Computed values

| Formula | Symmetry | Method | V/N [Å³ per atom] | expt. |
|---|---|---|---|---|
| TlBiF$_{4}$ | P4/mmm, tetragonal | r²SCAN | 17.6 | - |
| NiCrF$_{6}$ | R$\bar{3}$, rhombohedral | r2SCAN+U+rVV10 | 11.2 | - |
| brannerite-type ThTi$_{2}$O$_{6}$ | - | GGA-PBE | 13.1 | volume = 12.86 Å³/atom (diffraction) |
| NH$_{4}$HPI$_{3}$ | P$\bar{1}$, triclinic | r2SCAN+D4 | 21.5 | - |
| FeOCl·2H$_{2}$O | C2/c, monoclinic | r2SCAN+rVV10 | 12.5 | - |
| Sr$_{3}$BiI$_{3}$ | Pm$\bar{3}$m, cubic | GGA-PBE | 44.1 | - |
| AgCd | Pm$\bar{3}$m, cubic | r²SCAN | 18.7 | volume = 18.46 Å³/atom (diffraction) |
| CrSi2O5 | C2/m | r2SCAN+U | 15.0 | - |
| orthorhombic β-LiAlO$_{2}$ | - | r2SCAN+rVV10 | 10.0 | LiAlO2 (P41212): volume = 10.52 Å³/atom (diffraction) |
| YAsTe | P4/nmm, tetragonal | r2SCAN+rVV10 | 25.0 | - |
| Ga$_{4}$SiSe$_{4}$ | I$\bar{4}$, tetragonal | GGA-PBE | 25.2 | - |
| PdRuF$_{7}$ | P2$_{1}$/m, monoclinic | r2SCAN+rVV10 | 14.3 | - |
| SrHgS$_{2}$ | R$\bar{3}$m, rhombohedral | HSE | 24.0 | - |
| BiI$_{3}$ | P6$_{3}$22, hexagonal | GGA-PBE | 44.2 | BiI3 (R-3): volume = 42.23 Å³/atom (diffraction) |
| Cs$_{7}$Fe$_{4}$Te$_{8}$ | Cmm2, orthorhombic | GGA-PBE | 43.2 | Cs7Fe4Te8 (C2/c): volume = 40.75 Å³/atom (diffraction) |
| SrFeSiO$_{4}$ | I$\bar{4}$, tetragonal | r2SCAN+rVV10 | 13.6 | - |
| KCaCo$_{4}$As$_{4}$ | P4/mmm, tetragonal | r²SCAN | 18.2 | - |
| Hf$_{3}$ZrN$_{4}$ | P$\bar{6}$m2, hexagonal | r²SCAN | 11.8 | - |
| LaMnNiGe$_{2}$ | I$\bar{4}$m2, tetragonal | r²SCAN | 18.4 | - |
| KAuI$_{3}$ | C2/m, monoclinic | r2SCAN+rVV10 | 38.6 | KAuI3 (P21/c): volume = 39.01 Å³/atom (diffraction) |
| SrCeN$_{2}$ | R3m, rhombohedral | r²SCAN | 17.4 | SrCeN2 (R-3m): volume = 17.00 Å³/atom (diffraction) |
| Li$_{2}$ZnSiSe$_{4}$ | Pmn2$_{1}$, orthorhombic | HSEsol | 22.1 | - |
| AgBiSnSe3 | P3m1 | HSEsol | 24.9 | - |
| Co$_{2}$S$_{2}$BrCl | Pmm2, orthorhombic | r2SCAN+rVV10 | 18.6 | - |
| Cs$_{2}$SnBiAs | Ima2, orthorhombic | r²SCAN | 45.9 | - |
| TiFeCo2 | P4/mmm | r²SCAN | 12.4 | - |
| ThPaPt$_{2}$P$_{2}$ | P$\bar{6}$m2, hexagonal | r²SCAN | 19.7 | - |
| TaMnB | P-62m | r²SCAN | 10.9 | - |
| ScTi | P$\bar{6}$m2, hexagonal | GGA-PBE | 20.6 | - |
| ScAs | P63/mmc | GGA-PBE | 21.2 | ScAs (Fm-3m): volume = 20.39 Å³/atom (diffraction) |
| Cs$_{2}$MnSnTe$_{4}$ | I$\bar{4}$2m, tetragonal | r²SCAN | 39.9 | Cs2MnSnTe4 (Fddd): volume = 41.67 Å³/atom (diffraction) |
| MgBe$_{2}$Nb$_{2}$S$_{6}$ | Pm, monoclinic | r²SCAN | 16.9 | - |